Computed values

DFT (r2SCAN) gives SrBi2O6 in P-31m, #162 (uniaxial [11-20] strain of +1%) a volume of 16 Å3/atom. Experiment gives unstrained SrBi2O6 (P-31m) a volume of 15.77 Å³/atom (diffraction).